Task: estimate the PET-MAD-S 1.6 (machine-learned potential) result for Hg2SeTe (space group R3m) (on the lattice of Cd2SeTe) (remark: without LO-TO splitting).
Answer: maximum zone-center phonon frequency (no LO-TO splitting) 175 cm^-1

Q: What does LAK give for tetragonal Ti2FeIr2PdAl2 (space group P-4m2, no. 115) (-2% biaxial strain in the (001) plane)?
A: The density of states within about 0.2 eV of the Fermi energy is 0.377 states/eV per atom, the spin polarization near the Fermi level is 27.15 % and the maximum atom-resolved spin moment is 1.778 Bohr magnetons.

Task: estimate the DFT-PBEsol result for tetragonal TiIr2Cu (space group I4/mmm, no. 139).
Answer: B0 260 GPa

Q: What does AM05 give for MgHgSiGeP4 (space group I-4)?
A: The atomic volume is 22 Å³/atom.

Task: estimate the vdW-DF3-opt1 result for orthorhombic lanthanum aluminium oxide (space group Imma, no. 74) (remark: without LO-TO splitting).
Answer: maximum zone-center phonon frequency (no LO-TO splitting) 758 cm^-1

Task: estimate the PET-MAD-S 1.6+D3(BJ) (machine-learned potential) result for CuAu-ordered copper indium disulfide.
Answer: min. optical phonon freq. at Γ (imag. as negative) 61.62 cm^-1

Q: What does PET-OMAD-S (machine-learned potential) give for tetragonal SrBe2PAs (space group I4mm, no. 107)?
A: The single-crystal elastic constant C44 is 23.43 GPa, the νH is 0.306, the longitudinal sound speed in the polycrystalline material is 5.321 km s⁻¹, the speed of sound (shear waves, polycrystal) is 2.814 km s⁻¹ and the θD^el is 363.3 K.

Q: What does r2SCAN+SOC give for monoclinic Lu2InSn3O6 (space group C2/m, no. 12) (-3% biaxial strain in the (010) plane) (remark: doubtful)?
A: The ΔE vs. the undeformed cell is 22.17 meV per atom.

Q: What does TPSS give for Ruddlesden–Popper Cs2PbCl2I2?
A: The theoretical band gap is 2.6 eV.
In the lab, it shows an optical gap of 3.04 eV.

Q: What does PET-OMat-S (machine-learned potential) give for hexagonal dicobalt silicide (space group P-62m, no. 189)?
A: The atomic volume is 11 Å³/atom.
Measurements on Co2Si (Pnma) find a volume of 10.89 Å³/atom (diffraction).

Task: estimate the r2SCAN+SOC result for orthorhombic TaNb3Au6 (space group Amm2, no. 38) (remark: doubtful: it includes the strain energy of another functional's geometry).
Answer: ΔEf -0.2 eV per atom

Task: estimate the DFT-r2SCAN result for tetragonal Sc2AgGa (space group P4/mmm, no. 123).
Answer: density of states within about 0.2 eV of the Fermi energy 0.765 states/eV per atom, free-carrier plasma energy averaged over all directions 4.356 eV, in-plane Drude plasma frequency 4.316 eV, ħω_p,c 4.434 eV, directionally averaged resistivity–mean free path product 12.42 10⁻¹⁶ Ω m² and basal-plane resistivity scaling figure of merit (ρ0λ) 12.41 10⁻¹⁶ Ω m²

Task: estimate the DFT-r2SCAN result for rhombohedral CoMnO3 (space group R3, no. 146) (on the lattice of CoNbO3) (remark: doubtful: the run may have ended in a false, metastable or unconverged electronic or spin state; without LO-TO splitting).
Answer: maximum zone-center phonon frequency (no LO-TO splitting) 518 cm^-1

Q: What does DFT-HSE06 give for orthorhombic Zr2NiP (space group Amm2, no. 38)?
A: The atomic volume is 17 Å³/atom.

Task: estimate the DFT-PBEsol result for cubic Mn3ZnC (space group Pm-3m, no. 221) (+2.4% biaxial strain in the (110) plane) (remark: without LO-TO splitting).
Answer: maximum zone-center phonon frequency (no LO-TO splitting) 746 cm^-1

Task: estimate the r2SCAN+rVV10 result for trigonal stannous selenide (space group P3m1, no. 156) (+1.2% biaxial strain in the (0001) plane).
Answer: min. optical phonon freq. at Γ (imag. as negative) 142.8 cm^-1

Task: estimate the DFT-r2SCAN result for rhombohedral potassium metaniobate (space group R-3, no. 148).
Answer: atomic volume 15 Å³/atom
In the lab, KNbO3 (P4mm) shows a volume of 12.98 Å³/atom (diffraction).

Q: What does PET-OMat-S (machine-learned potential) give for tetragonal ScTiInAl (space group I4/mmm, no. 139)?
A: The single-crystal elastic constant C44 is 68.96 GPa, the νH is 0.268, the longitudinal sound speed in the polycrystalline material is 5.207 km s⁻¹, the speed of sound (shear waves, polycrystal) is 2.930 km s⁻¹ and the θD^el is 361.2 K.

Q: What does DFT-PBEsol give for cubic Zn3CdO4 (space group P-43m, no. 215)?
A: The lattice thermal conductivity (κxx + κyy + κzz)/3 at 300 K is 18.26 W/(m K) and the isotropic average of the lattice thermal conductivity tensor at 300 K in the absence of isotopic disorder is 19.59 W/(m K).

Q: What does PET-OMAD-S (machine-learned potential) give for rhombohedral K6Au2Se3S (space group R3, no. 146)?
A: The ΔEf is -0.9 eV per atom.

Task: estimate the DFT-PBEsol result for monoclinic TiVGeSi3 (space group C2, no. 5).
Answer: atomic volume 14 Å³/atom

Task: estimate the rVV10 result for trigonal Sn2PtS2Se4 (space group P3m1, no. 156).
Answer: length of lattice vector a 3.830 Å, unit-cell parameter c 16.99 Å, mass per unit volume 6.250 g/cm³ and average distance from each atom to its closest neighbor 2.655 Å

Task: estimate the DFT-r2SCAN result for MgSiN2 (space group I-42d) (on the lattice of CdSiN2) (remark: without LO-TO splitting).
Answer: maximum zone-center phonon frequency (no LO-TO splitting) 801 cm^-1
When unstrained MgSiN2 (wurtzite-derived orthorhombic, Pna21) is measured, the highest zone-centre phonon is 1026 cm⁻¹ (powder, Raman).

Task: estimate the AK13 result for tetragonal BaHgF4 (space group P4/mmm, no. 123).
Answer: median of the energy distribution of optical transitions 12.43 eV

Task: estimate the vdW-DF2 result for Y4As3N (space group Pm-3m).
Answer: G_Hill 55.71 GPa, E_VRH 134.6 GPa, highest zone-center phonon frequency of the computed cell 216.6 cm^-1, νH 0.208, longitudinal sound speed in the polycrystalline material 5.422 km s⁻¹ and speed of sound (shear waves, polycrystal) 3.291 km s⁻¹

Q: What does DFT (LDA) give for trigonal Sn6O (space group P-31m, no. 162)?
A: The min. optical phonon freq. at Γ (imag. as negative) is -157.3 cm^-1.

Q: What does LDA (VWN) give for Mg3Cu2Ag3 (space group P-62m) (on the lattice of Mg3Pd2Ag3)?
A: The density of states within about 0.2 eV of the Fermi energy is 0.324 states/eV per atom.

Task: estimate the MS-PBEl result for Mg3Ir2RuIn3 (space group P-62m).
Answer: atomic volume 17 Å³/atom

Task: estimate the SevenNet-0 (machine-learned potential) result for tetragonal ZrZnAl2 (space group P4/mmm, no. 123) (at 1.5 GPa).
Answer: atomic volume 17 Å³/atom

Task: estimate the r2SCAN+rVV10 result for NbMoN (space group P4/nmm) (+2% biaxial strain in the (001) plane, other dimensions held).
Answer: density of states within about 0.2 eV of the Fermi energy 0.327 states/eV per atom, ΔE vs. the undeformed cell 22.66 meV per atom and half-trace of the in-plane stress tensor (compression negative) 14.03 GPa

Task: estimate the DFT-PBEsol result for ZrTi2ZnIn2 (space group I4/mmm).
Answer: density of states within about 0.4 eV of the Fermi energy 0.871 states/eV per atom

Task: estimate the DFT-PBEsol result for cubic boron monophosphide (-1.2% biaxial strain in the (111) plane).
Answer: atomic volume 11 Å³/atom
When unstrained BP (F-43m) is measured, the volume is 11.68 Å³/atom (diffraction).